LaScNi2Ga2 (P-3m1, #164), V_{Sc}^{0}, cell size N_atoms = 24 / DFT-r2SCAN / mean outward displacement of first-shell atoms from the defect site -0.054 Å / maximum host-atom displacement 0.274 Å
V2O3 (C2/m), (100) surface, 14.9 Å film / DFT-PBEsol / average DOS within approximately ±0.2 eV of the Fermi level 0.490 states/eV per atom
Cs2CoS2F (P-3m1, #164) / DFT-PBEsol (remark: doubtful: a label or description may not fit the structure that was computed) / effective mass of electrons 0.93 m0
Sc4FeTe (C2/c, #15), (001)-oriented surface, 10.1 Å thin film / DFT-HSE06 / average DOS within approximately ±0.2 eV of the Fermi level 0.634 states/eV per atom
stannite CZGeSe, Sb_{Ge}, 1 out of 4 / DFT-HSE06 / calculated HOMO-LUMO energy gap ΔE_HL 0.000 eV
BaMg2PtSi (I4mm), neutral Si interstitial, 25-atom cell, from the pure elements / mBEEF (remark: doubtful: it includes the strain energy of another functional's geometry) / E_f 0.89 eV
PtSn2V2Se10 (Cm), sheet, 2 layers / DFT (LDA) (remark: not the ground state) / average DOS within approximately ±0.2 eV of the Fermi level 0.546 states/eV per atom / spin polarization ratio near the Fermi energy 58.75 % / largest atomic spin magnetic moment 0.937 μ_B
Hf2ZrSe6 (C2/m, #12), sheet, thickness 1 layer / HSE06@PBE / calculated energy gap 1.40 eV
ordered InP0.75As0.25 (P3m1, #156), (11-20)-oriented surface, 8.4 Å thin film / DFT-HSE06 / ionisation energy 5.73 eV
TlHfSe2Cl (P2_1/m, #11), (001)-oriented surface, 8.5 Å thin film / N12 (remark: doubtful: it includes the strain energy of another functional's geometry) / surface formation energy 0.03 J/m2
zinc monoselenide, Ni_{Zn}, 6.25% Ni-doped / DFT-r2SCAN / total spin moment m_s of the cell 2 μ_B / largest atomic spin magnetic moment 1.314 μ_B
MnRuNiGa (F-43m, #216), (110)-oriented surface, 4.1 Å thin film / DFT-HSE06 / average DOS within approximately ±0.2 eV of the Fermi level 0.333 states/eV per atom / largest atomic spin magnetic moment 4.211 μ_B
TiMo2NbC4 (C2/m), (010) surface, 7.7 Å film / DFT-r2SCAN / average nearest-neighbor distance 2.070 Å / distance between the top and bottom atomic planes of the slab 6.316 Å / shortest nearest-neighbor distance 1.998 Å
MgLaNi2P2 (P-3m1), (11-20) surface, 7.9 Å film / DFT-HSE06 (remark: doubtful: it includes the strain energy of another functional's geometry) / surface formation energy 1.13 J/m2
Nb5Mo4Co (P4/mmm, #123) / PET-OMat-S (machine-learned potential) / V/N 16.5 A^3/atom
diindium trisulfide (Fddd, #70), (010)-oriented surface, 10.7 Å thin film / DFT-r2SCAN / surface formation energy 0.34 J/m2
Zr2Sn (I4/mmm, #139) / PET-MAD-S 1.6 (machine-learned potential) / bulk modulus 107 GPa
ordered CdSe0.25Te0.75 (Amm2, #38) / Stillinger-Weber (force field) / V/N 32.3 A^3/atom
rubidium calcium hydride (Pm-3m, #221) / HSE06+BSE / lowest direct exciton binding energy 0.746 eV / refractive index at 589 nm including excitonic effects 2.022
rhombohedral BaCeO3 (R-3c), (11-20) surface, 9.4 Å film / DFT-PBEsol / calculated energy gap 2.06 eV; vs expt.: bulk BaCeO3 (Pnma): optical gap = 4.1 eV (at an unstated temperature, by optical absorption spectroscopy)
Sc6AsP2Sb2Bi (C2/m) / rMS-RPBEl / average DOS within approximately ±0.4 eV of the Fermi level 0.237 states/eV per atom
SrMg2WN4 (Pmn21) / DFT-HSE06 / calculated widest band gap in the vicinity of the Fermi level 3.895 eV / calculated HOMO-LUMO energy gap ΔE_HL 3.895 eV
TlFeBr3 (Pnma, #62), (010)-oriented surface, 7.6 Å thin film / DFT-HSE06 / ionisation energy 6.11 eV
Sr2FeCoN4 (Cmc2_1, #36) / DFT-r2SCAN / average DOS within approximately ±0.4 eV of the Fermi level 0.566 states/eV per atom / mixing enthalpy with respect to Cmce SrFeN2 and Cmce SrCoN2 -12.90 meV atom⁻¹